First-principles data

CoP3 skutterudite was studied in r2SCAN0, where its shear modulus of a randomly oriented polycrystal equals 143 GPa, its isotropic Young's modulus equals 330 GPa, its effective isotropic Poisson ratio equals 0.156, its C11 equals 363 GPa, its C12 equals 58.3 GPa and its C13 equals 58.3 GPa. 3C-SiC (space group No. 216) (r²SCAN-relaxed geometry) was studied in RPA, where its incompressibility equals 224 GPa. Experimentally, it has a bulk modulus of 224 GPa (β (cubic)). L12 ScAl3 was studied in MS2, where its formation energy per atom equals -0.46 eV/atom. Measurements on it find a formation enthalpy of -174 kJ/mol (L12 ordered cubic, 300 K). Ba2B10O17 (space group No. 2) was studied in LDA, where its formation energy per atom equals -2.90 eV/atom. Within revTPSS, gaspéite (NiCO3) is found to have a lattice parameter a of 4.605 Å and a cell length c of 14.644 Å. As measured, it has a = 4.609, c = 14.737 Å (gaspeite). scheelite-type PbMoO4 was studied in PBE, where its computed min. direct gap equals 2.93 eV. montebrasite (LiAl(PO4)(OH)) was studied in revPBE (remark: of the electrons alone, at long wavelengths), where its refraction index equals 1.65 and its birefringence δ equals 0.0317. Measurements on LiAl(PO4)(OH) (P-1) find a refractive index of 1.648 (at 589 nm, greatest principal value). TiOCl (space group No. 59) was studied in vdW-DF3-opt2, Reuss's bound, as under hydrostatic pressure, where its incompressibility equals 30 GPa. When it is measured, the bulk modulus is 31 GPa (orthorhombic layered oxyhalide, ambient-pressure phase, 300 K, synchrotron x-ray powder diffraction). Within PET-OMATPES (a learned potential that was trained on r2SCAN), at its own relaxed structure and not DFT's, AlB2-type MnB2 (space group No. 191) is found to have an atomic volume of 8.1 Å³/atom. Measurements on it find a volume of 7.92 Å³/atom (diffraction). Within G₀W₀@PBE, rock-salt CaTe (space group Fm-3m) (on the r2SCAN+rVV10 structure) is found to have a computed min. direct gap of 4.13 eV. AuSe (space group No. 12) was studied in optB88-vdW, where its formation energy per atom equals -0.08 eV/atom. Measurements on AuSe (C2/m) find a formation enthalpy of -3.9 kJ/mol, or -0.02 eV/atom (β, 298 K). Within rev-vdW-DF2, rutile SnO2 (remark: without LO-TO splitting) is found to have a highest-frequency Γ mode without LO–TO splitting of 723 1/cm. As measured, it has a highest zone-centre phonon of 781 cm⁻¹ (Raman). Within optB86b-vdW, Tm2S3 (space group Ia-3) is found to have a formation energy per atom of -2.17 eV/atom. V2C (space group Pbcn) was studied in BLYP, where its lattice parameter a equals 4.571 Å, its b lattice parameter equals 5.817 Å and its cell length c equals 5.091 Å. In experiments on it, a = 4.57, b = 5.742, c = 5.026 Å (diffraction, on the paper's own axes). rock-salt HfN (space group No. 225) was studied in rVV10, where its shear modulus of a randomly oriented polycrystal equals 144 GPa, its isotropic Young's modulus equals 364 GPa, its effective isotropic Poisson ratio equals 0.269, its C11 equals 562 GPa, its C12 equals 114 GPa and its C13 equals 114 GPa. Experiment gives HfN (Fm-3m) a shear modulus of 202 GPa (cubic), a Young's modulus of 420 GPa (ceramic, 298 K, stoichiometric, porosity unknown), a Poisson's ratio of 0.25 (cubic), a C11 of 679 GPa (rock salt) and a C12 of 119 GPa (rock salt). Mg10Si3O14(OH)4 (space group No. 34) was studied in HSE06, where its computed band gap equals 7.11 eV. CsCl-type CsI (space group No. 221) was studied in PBE+D3, where its longitudinal sound velocity equals 2.21 km s⁻¹, its speed of sound (shear) equals 1.29 km s⁻¹ and its characteristic Debye temperature Θ equals 117 K. In the lab, it shows a longitudinal speed of sound of 2.225 km/s (CsCl type, 286 K, Hill average from single-crystal constants, ultrasonic pulse), a transverse speed of sound of 1.267 km/s (CsCl structure, polycrystal, derived from elastic constants and density, VRH average) and a Debye temperature of 125.6 K (from elastic constants, elastic constants at 4.2 K). rutile (TiO2) was studied in r²SCAN, where its shear modulus of a randomly oriented polycrystal equals 119 GPa, its isotropic Young's modulus equals 305 GPa, its C11 equals 288 GPa, its C12 equals 197 GPa and its C66 equals 236 GPa. In the lab, TiO2 (P42/mnm) shows a shear modulus of 110 GPa (rutile, 298 K), a Young's modulus of 283 GPa (rutile, ceramic), a C11 of 271.43 GPa (rutile, single crystal, 298 K), a C12 of 176.6 GPa (rutile) and a C66 of 194.77 GPa (rutile, single crystal, 298 K). Within vdW-DF-cx, Cr23C6 (space group No. 225) is found to have a Cr spin moment of 0.00 μB. Within r2SCANh, NaSb (space group P21/c) is found to have a lattice parameter a of 6.793 Å, a b lattice parameter of 6.322 Å, a cell length c of 12.465 Å and a beta of 117.38 deg. Experiment gives it a = 6.8, b = 6.34, c = 12.48 Å (experimental cell quoted from Crystal Structures 1, on the paper's own axes). AuCu3-type LuPd3 was studied in LAK, where its formation energy per atom equals -0.82 eV/atom. Within rev-vdW-DF2, NaCeP2Se6 (space group No. 14) is found to have an atomic volume of 25.3 Å³/atom. In experiments on it, the volume is 25.52 Å³/atom (293 K, diffraction). Within PBE0, spinel CdCr2S4 is found to have a Cr spin moment of 2.87 μB. In the lab, it shows an ordered moment of 3 μB (normal cubic spinel, single crystal, for Cr, 2 K, SQUID magnetometry). Within r2SCAN0, Zr5Pb3 (space group No. 193) is found to have a lattice parameter a of 8.579 Å and a cell length c of 5.836 Å. When it is measured, a = 8.529, c = 5.864 Å (D8_8).